- Si2GeSn (space group P-4m2), +2.4% biaxial strain in the (001) plane: LAK calculated Eg (direct) 0.513 eV
- TmMnSi (space group Pnma): DFT-PBE E_form -0.56 eV per atom
- Mn3WO6 (space group P-1): PBE+U average volume per atom 12.5 Å³/atom; vs measured: Mn3WO6 (R-3): volume 11.96 Å³/atom (diffraction)
- Ni5Au3 (space group I4/mmm): EAM (force field) second-order elastic constant C44 66.76 GPa
- Sc2InN3 (space group I4/mmm), -2.25% uniaxial strain along [001]: DFT-PBE mean strain normal to the load axis 0.644 %
- HfTi3O8 (space group Cm), +1.2% shear strain between [001] and [010]: DFT-HSE06 calculated E_gap 4.47 eV
- In4Ga4SSe7 (space group Pm), +1.2% uniaxial strain along [010]: r2SCAN+D3(BJ) average volume per atom 26.8 Å³/atom
- Ag5AsS4 (space group Cmc21): MACE-MPA-0 (machine-learned potential) average volume per atom 21.9 Å³/atom
- NaInB2C2 (space group P-3m1), at 6 GPa: PET-OMat-S (machine-learned potential) average volume per atom 10.5 Å³/atom
- In2Pb (space group Fd-3m): PET-OMat-S (machine-learned potential) min. optical phonon freq. at Γ (imag. as negative) -32.43 cm⁻¹
- Ba2SrZr3O9 (space group P-3m1): DFT-PBE calculated Eg (direct) 3.394 eV
- NaMg4LaAs4 (space group P2/m): DFT-PBEsol average volume per atom 23.7 Å³/atom
- MgCdSn2O6 (space group R3), +2% uniaxial strain along [1-100]: DFT-PBEsol a-axis lattice constant 5.468 angstrom, lattice parameter c 14.36 angstrom, volumetric mass density 6.391 g/cm³, ⟨dNN⟩ 2.072 angstrom, shortest Sn–neighbor distance in the first coordination shell 2.044 angstrom, largest Sn–ligand distance in the first coordination shell 2.148 angstrom
- Ge2As2STe4 (space group Cm): DFT (LDA) average volume per atom 26.2 Å³/atom
- Mg3Cu5O8 (space group Pm): MACE-MPA-0 (machine-learned potential) min. optical phonon freq. at Γ (imag. as negative) 69.42 cm⁻¹
- CsKSn2Br6 (space group P4/mmm), on the lattice of CsKSn2I6: DFT-PBEsol ⟨dNN⟩ 3.318 angstrom, ⟨d⟩ from the Br site to its 2 NNs 3.074 angstrom
- Hg2Zn6S7Se (space group P3m1): DFT-PBE harmonic mean of the directional hole effective masses 0.490 m_e
- LaPd3B (space group Pm-3m): LAK average volume per atom 18.0 Å³/atom; vs measured: volume 15.13 Å³/atom (diffraction)
- SnGe2Si2 (space group R3m), at 4 GPa: DFT-r2SCAN average volume per atom 22.8 Å³/atom
- VPt3S8 (space group P2/m), on the lattice of VPt3Se8: DFT-PBE density of states within about 0.4 eV of the Fermi energy 0.381 states/eV per atom, spin polarization around the Fermi energy 60.00 %, largest atomic spin magnetic moment 1.342 μ_B
- Cu2H2OS (space group Pm), -1.6% biaxial strain in the (001) plane: DFT-PBE min. optical phonon freq. at Γ (imag. as negative) -110.6 cm⁻¹
- Na3Sb (space group Pmm2), on the lattice of Ag3Sb: DFT-PBE density of states within about 0.2 eV of the Fermi energy 0.271 states/eV per atom, ⟨vF⟩ 7.462 10⁵ m/s
- rhombohedral Sb2Se3 (space group R-3m): r2SCAN+rVV10 calculated E_gap 0.15 eV; vs measured: Sb2Se3 (Pnma): band gap 1.2 eV (300 K)
- BiAsSe2Te, atomically thin sheet, on the lattice of BiSbSe2Te: DFT-PBEsol calculated Eg (direct) 0.773 eV
- Sn2CdZnO4 (space group Cm): DFT-PBE ⟨d⟩ from the Sn site to its 4 NNs 2.465 angstrom
- BaCd (space group Pm-3m): DFT-PBE density of states within about 0.2 eV of the Fermi energy 0.749 states/eV per atom, ⟨vF⟩ 5.970 10⁵ m/s
- Pb2Si3CGe4 (space group R3m), at 3 GPa: DFT-PBEsol density of states within about 0.2 eV of the Fermi energy 0.242 states/eV per atom
- YFeNi3B (space group P6/mmm): DFT-PBE a-axis lattice constant 5.005 angstrom, lattice parameter c 6.980 angstrom
- LiInTe2 (space group P-4m2): PET-OMat-S (machine-learned potential) average volume per atom 33.9 Å³/atom
- HfTaN2 (space group P-6m2), +1.5% uniaxial strain along [0001]: DFT-r2SCAN density of states within about 0.2 eV of the Fermi energy 0.303 states/eV per atom, ⟨vF⟩ 5.025 10⁵ m/s, strain energy 3.976 meV/atom, axial stress under uniaxial loading (tensile positive) 8.119 GPa
- WMoS4, sheet: LAK valence band maximum below the vacuum level 6.03 eV
- Hg6SSe4Te (space group P3m1): DFT-PBEsol volumetric mass density 7.932 g/cm³, ⟨dNN⟩ 2.642 angstrom, a-axis lattice constant 4.357 angstrom, lattice parameter c 21.38 angstrom, ⟨d⟩ from the Hg site to its 4 NNs 2.672 angstrom